{"compound": "α-boron suboxide", "measured": "bulk modulus 230 GPa (polycrystal)", "method": "B3LYP", "bulk modulus B_0 [GPa]": 234}
{"compound": "rock-salt ZrC", "space_group": "Fm-3m", "measured": "bulk modulus 206 GPa (298 K)", "method": "r2SCAN", "bulk modulus B_0 [GPa]": 230}
{"compound": "monoclinic lanthanum orthophosphate (LaPO4)", "space_group": "#14", "measured": "bulk modulus 99 GPa (monazite)", "method": "PBEsol", "bulk modulus B_0 [GPa]": 114}
{"compound": "MgCr2O4", "space_group": "Cmcm", "measured": "bulk modulus 185.4 GPa (with its pressure derivative fixed at 4, by x-ray diffraction under pressure)", "method": "AM05", "bulk modulus B_0 [GPa]": 195}
{"compound": "rock-salt terbium mononitride", "measured": "bulk modulus 176 GPa (high-pressure X-ray powder diffraction to 43 GPa)", "method": "rVV10", "bulk modulus B_0 [GPa]": 159}
{"compound": "cubic gadolinium hexaboride (GdB6)", "space_group": "#221", "measured": "bulk modulus 190 GPa (single crystal, 298 K, X-ray compression)", "method": "optB86b-vdW", "bulk modulus B_0 [GPa]": 171}
{"compound": "nickel (Ni)", "measured": "bulk modulus 176 GPa (fcc, commercial purity)", "method": "BEEF-vdW", "bulk modulus B_0 [GPa]": 182}
{"compound": "Ti3SiC2", "space_group": "P63/mmc", "measured": "bulk modulus 190 GPa", "method": "OFR2", "bulk modulus B_0 [GPa]": 193}
{"compound": "rhombohedral antimony", "measured": "bulk modulus 42 GPa (trigonal)", "method": "MS2", "bulk modulus B_0 [GPa]": 48}
{"compound": "AlB2-type HfB2", "space_group": "P6/mmm", "measured": "bulk modulus 210 GPa (298 K, derived from measured Young's and shear moduli; common value for TiB2, ZrB2 and HfB2)", "method": "PET-OMAD, Reuss's bound at 300 K, on a structure that the potential relaxed and DFT didn't", "bulk modulus B_0 [GPa]": 228}
{"compound": "hP12-WB2", "space_group": "P63/mmc", "measured": "bulk modulus 349 GPa (powder, ultrasonic)", "method": "r2SCAN+rVV10", "bulk modulus B_0 [GPa]": 341}
{"compound": "orthorhombic CuSe3Br", "space_group": "#53", "method": "r2SCAN+rVV10", "bulk modulus B_0 [GPa]": 25}
{"compound": "AlB2-type TiB2", "space_group": "P6/mmm", "measured": "bulk modulus 244 GPa", "method": "r2SCAN0", "bulk modulus B_0 [GPa]": 280}
{"compound": "calcite-type magnesium carbonate", "measured": "bulk modulus 102.8 GPa (magnesite, 298 K)", "method": "r2SCAN0, Reuss's bound, as under hydrostatic pressure", "bulk modulus B_0 [GPa]": 119}
{"compound": "cubic barium fluoride", "measured": "bulk modulus 57 GPa (cubic, 293 K, polycrystal average from single-crystal data)", "method": "PET-OMAD, Reuss's bound at 300 K, on a structure that the potential relaxed and DFT didn't", "bulk modulus B_0 [GPa]": 50}
{"compound": "ilmenite ferrous titanate", "space_group": "#148", "measured": "bulk modulus 177 GPa (ilmenite, isothermal, K' fixed at 4, high-pressure X-ray diffraction)", "method": "r2SCAN, under hydrostatic pressure", "bulk modulus B_0 [GPa]": 201}
{"compound": "hexagonal lanthana", "measured": "bulk modulus 102 GPa (powder, high-pressure X-ray diffraction)", "method": "RPBE, Reuss's bound, as under hydrostatic pressure", "bulk modulus B_0 [GPa]": 101}
{"compound": "AlNb2C MAX phase", "space_group": "#194", "measured": "bulk modulus 165 GPa (polycrystal, ultrasonic speeds of sound)", "method": "r2SCAN", "bulk modulus B_0 [GPa]": 186}
{"compound": "matlockite-type lead bromofluoride", "method": "HSEsol", "bulk modulus B_0 [GPa]": 46}
{"compound": "orthorhombic molybdenum borocarbide (Mo2BC)", "space_group": "#63", "method": "rev-vdW-DF2", "bulk modulus B_0 [GPa]": 325}
{"compound": "monoclinic Mn2Al3Si3O14H3", "space_group": "#11", "method": "r2SCAN+D3", "remark": "D3 may have made this false", "bulk modulus B_0 [GPa]": 149}
{"compound": "C14 Laves phase Cr2Ti", "measured": "bulk modulus 159 GPa (C14)", "method": "PET-OMAD, Reuss's bound at 300 K, on a structure that the potential relaxed and DFT didn't", "bulk modulus B_0 [GPa]": 182}
{"compound": "molybdenum (Mo)", "measured": "bulk modulus 272.5 GPa (300 K)", "method": "optB88-vdW", "bulk modulus B_0 [GPa]": 263}
{"compound": "rock-salt SnTe", "space_group": "Fm-3m", "measured": "bulk modulus 45.7 GPa (cubic, single crystal, 80 K, from single-crystal elastic constants)", "method": "optB86b-vdW", "bulk modulus B_0 [GPa]": 44}
{"compound": "calcium metagermanate perovskite", "space_group": "#62", "system": "at the r²SCAN equilibrium geometry", "measured": "bulk modulus 194 GPa (GdFeO3-type perovskite, isothermal, from high-pressure compression)", "method": "AFQMC, under hydrostatic pressure", "remark": "in a supercell of 20 atoms, carried to the infinite crystal by the RPA", "bulk modulus B_0 [GPa]": 207}
{"compound": "rock-salt rubidium fluoride", "space_group": "#225", "measured": "bulk modulus 26.2 GPa (NaCl structure, 298 K, adiabatic)", "method": "r2SCAN+rVV10", "bulk modulus B_0 [GPa]": 33}
{"compound": "chalcopyrite-type zinc tin phosphide", "measured": "bulk modulus 69.4 GPa (chalcopyrite, 298 K)", "method": "AM05", "bulk modulus B_0 [GPa]": 71}
{"compound": "tetragonal gadolinium vanadate (GdVO4)", "space_group": "#141", "measured": "bulk modulus 114.6 GPa (powder, ultrasonic measurements)", "method": "BLYP", "bulk modulus B_0 [GPa]": 113}
{"compound": "titanite-type CaSi2O5", "space_group": "#15", "measured": "bulk modulus 178.2 GPa (titanite structure, A2/a, isothermal, high-pressure phase, K' fixed at 4, high-pressure X-ray diffraction)", "method": "r2SCAN+D3", "bulk modulus B_0 [GPa]": 185}
{"compound": "TiBe12", "space_group": "I4/mmm", "measured": "bulk modulus 117 GPa (D2b)", "method": "PBEsol", "bulk modulus B_0 [GPa]": 129}
{"compound": "α-iron(III) oxide", "measured": "bulk modulus 222 GPa (haematite, 298 K, with K' = 4.53)", "method": "rev-vdW-DF2", "bulk modulus B_0 [GPa]": 174}
{"compound": "B1 potassium iodide", "measured": "bulk modulus 11.7 GPa", "method": "B3LYP", "bulk modulus B_0 [GPa]": 10}